Calculated properties

Crystal; Symmetry; System; Functional; Remark; Cell volume per atom [Å³ per atom]; experiment
calcium zirconium oxide; R-3c, #167; -; DFT-PBEsol; -; 13.0; CaZrO3 (Pm-3m): volume 12.99 Å³/atom (diffraction)
ScPb; Cmcm, #63; -; N12; -; 24.6; -
LaScSe2; P4/mmm; -; PET-OMat-S (machine-learned potential); -; 25.2; -
KAuSe2; P4/mbm; -; DFT (LDA); -; 25.2; volume 27.16 Å³/atom (diffraction)
Sr6Al4As5P3; P1, #1; -; DFT-PBEsol; -; 25.5; -
ErAuCu4; F-43m; -; DFT-PBEsol; -; 14.3; -
Zr4FeCo; I422, #97; -; hybrid DFT (HSE06); -; 18.5; -
Au2ZnCl4; I-42m; -; DFT-PBEsol; -; 26.2; -
niobium metal; Fddd, #70; -; GFN1-xTB (tight binding); doubtful: it relaxed to a cell whose proportions differ from the given one's by over 8%; 19.7; Nb (Im-3m): volume 17.98 Å³/atom (diffraction)
ytterbium oxide chloride; R-3m, #166; at 6 GPa; DFT (LDA); -; 15.8; -
orthorhombic bismuth metasilicate; Cmc21, #36; -; r2SCAN+D3(BJ)-ATM+SOC; -; 13.8; -
ScMo5; P4/mmm, #123; -; hybrid DFT (HSE06); -; 16.3; -
VAu2; I4/mmm, #139; -; PET-OMat-S (machine-learned potential); not the ground state; 16.8; VAu2 (Cmcm): volume 15.93 Å³/atom (diffraction)
AgHg2AlTe4; I-42m, #121; at 3 GPa; r2SCAN+rVV10; -; 30.7; -
InAl3Sb4; P3m1, #156; +1% biaxial strain in the (11-20) plane; PET-OMat-S (machine-learned potential); -; 32.2; -
Ti2NbGe2Si4; C222, #21; -; MACE-MPA-0 (machine-learned potential); -; 14.8; -